PBEsol gives the (10-10) surface of hexagonal ZrN (space group P63/mmc) (film 11.0 angstroms in thickness) a nearest-neighbor distance averaged over all atoms of 2.238 Å, an extent of the slab's atomic coordinates along the surface normal of 9.478 Å and a closest atom–atom distance of 2.168 Å.
HSE06 gives a neutral missing Nb atom (4-fold site) in monoclinic YScNb2O8 (space group P2) (supercell size: 24 atoms) a computed max. energy gap near E_F of 1.790 eV, a computed E_LUMO − E_HOMO of 0.265 eV, a total spin moment per cell of 5 μB and a maximum local spin moment of 0.938 μB.
PBE predicts that a sheet of SnPb3TeSSe2 (remark: doubtful) has an electron affinity of 3.11 eV.
PBE predicts that the (0 1 0) surface of orthorhombic ordered W0.75Mo0.25 (space group Cmmm) (film 6.7 angstroms in thickness) has a density of states within about 0.2 eV of the Fermi energy of 0.864 states/eV per atom.
PBEsol gives the (10-10) surface of hexagonal diamond Si (space group P63/mmc) (10.0 Å film, hydrogen-capped) (remark: doubtful: it includes the strain energy of another functional's geometry) a surface formation energy with respect to the bulk and H2 molecules of 0.176 J/m².
LAK gives a neutral interstitial F atom in cubic Ge3N4 (space group I-43d) (supercell size: 28 atoms) a total spin moment per cell of 1 μB and a maximum local spin moment of 0.109 μB.
r2SCAN gives a substitutional In impurity at the Sn site in dolomite-type SrB2SnO6 (space group R-3) (1-in-4 replacement) a lattice parameter a of 4.964 Å, a cell length c of 16.96 Å, a ⟨d_NN⟩ (dopant site, 6-fold coordination) of 2.144 Å and a relative variation of the volume per atom of 1.159 %.
HSE06@PBE predicts that a neutral missing O atom (next to 1 Hf and 3 Sn) in monoclinic HfSnO4 (space group P21/m) (supercell size: 24 atoms) has a computed max. energy gap near E_F of 2.869 eV and a computed E_LUMO − E_HOMO of 2.869 eV.
r2SCAN gives the (0 1 0) surface of orthorhombic Ga3PAs2 (space group Imm2) (film 5.9 angstroms in thickness) a computed E_g of 0.63 eV.
Experiment gives the (110) surface of InP (F-43m) an ionisation energy of 5.69 eV (zincblende, (110) face, 300 K, photoemission). PBEsol gives the (1 1 0) surface of zinc-blende InP (film 12.6 angstroms in thickness) an E_vac − E_VBM of 5.32 eV.
HSE06 gives a sheet of HfSnS4 (space group P2/m) (1 layer) an E_vac − E_VBM of 7.19 eV.
PBE gives a substitutional Hf impurity at the Sn site in 1T-SnS2 (1-in-9 replacement) (remark: doubtful: it includes the strain energy of another functional's geometry) a substitution energy of -3.39 eV.
MACE-MPA-0 (machine-learned potential) gives SnIrO4 (space group I41md) an elastic constant C44 of 82.73 GPa, a VRH Poisson's ratio of 0.329, a polycrystalline longitudinal sound velocity of 5.776 km/s, a v_t (polycrystal) of 2.917 km/s and a Debye temperature from elastic wave velocities of 426.0 K.
r2SCAN gives MoSiC2 (space group P63mc) an E_f of 0.22 eV per atom.
As measured, CuInSe2 (I-42d) has an ionisation energy of 5.65 eV (single crystal, (011) face, photoelectron spectroscopy). PBE gives the (110) surface of chalcopyrite CuInSe2 (space group I-42d) (6.2 Å film) an E_vac − E_VBM of 5.17 eV.
As measured, MoO3 (Pnma) has an electron affinity of 6.4 eV. vdW-DF-cx predicts that a sheet of α-MoO3 (space group Pnma) (2 layers) has an electron affinity of 6.71 eV.
HSE06@PBE predicts that a two-dimensional structure of orthorhombic SnGeSeTe (space group Pmc21) (1L) has a computed smallest valence-to-conduction band gap at the same k-point of 1.311 eV.
r2SCAN gives the (0 1 0) surface of orthorhombic Na3PN2O6 (space group Imm2) (film 10.5 angstroms in thickness) an electron affinity of 2.80 eV.
PBEsol+D3(BJ) predicts that monoclinic MgCdZnO3 (space group Cm) (remark: doubtful) has a reciprocal of the direction-averaged inverse hole effective mass of 0.646 m₀.
PBE gives a neutral Na vacancy (4-fold site) in NaS2 (space group I-42d) (24-atom cell) a total spin moment per cell of 0.999 μB and a maximum local spin moment of 0.081 μB.
PBE predicts that In2ScGaZn2O8 (space group Pm) has a CBM effective mass of 0.24 m₀.
PBEsol gives the (1 1 1) surface of L12-ordered Fe3Pd (film 6.4 angstroms in thickness) a work function Φ of 4.88 eV.
r2SCAN predicts that neutral Pt on the Ti site (11-fold site) in orthorhombic Ti2PtNiSi2 (space group Pmn21) (supercell size: 24 atoms) has a mean radial displacement of the defect's first coordination shell (positive outward) of 0.005 Å and a maximum host-atom displacement of 0.057 Å.
PBEsol gives cubic LiFeF3 (space group P213) a lattice parameter a of 5.985 Å.
PET-OMAD-S (machine-learned potential) predicts that the (110) surface of MoGeSi (space group I4mm) (9.3 Å film) has an E_surf of 1.88 J/m².
PBEsol predicts that hexagonal Ti3Ag (space group P63/mmc) has a lattice parameter a of 5.640 Å, a cell length c of 4.802 Å, a volumetric mass density of 6.313 g/cm³, a nearest-neighbor distance averaged over all atoms of 2.808 Å and a closest atom–atom distance of 2.804 Å.
PBE gives the (0001) surface of hexagonal K3P (space group P63/mmc) (film 10.1 angstroms in thickness) an E_surf of 0.21 J/m².
PBE gives the (1 0 0) surface of tetragonal perovskite SrHfO3 (film 5.7 angstroms in thickness) (remark: doubtful: it includes the strain energy of another functional's geometry) an E_surf of 1.18 J/m².
HSE06 gives tetragonal Sr2ZnN2 (space group I4/mmm) a computed max. energy gap near E_F of 1.653 eV and a computed E_LUMO − E_HOMO of 1.653 eV.
As measured, Nb2O5 (phase not stated) has an electron mass of 3 m_e (density-of-states). PBEsol predicts that orthorhombic Nb2O5 (space group Pbam) has a CBM effective mass of 0.97 m₀.
LDA predicts that the (1 1 0) surface of orthorhombic ScGe (space group Cmcm) (film 11.1 angstroms in thickness) has a work function Φ of 2.33 eV.
PBE predicts that the (1 0 0) surface of tetragonal RuCuAl4 (space group I422) (film 9.0 angstroms in thickness) has an E_surf of 1.60 J/m².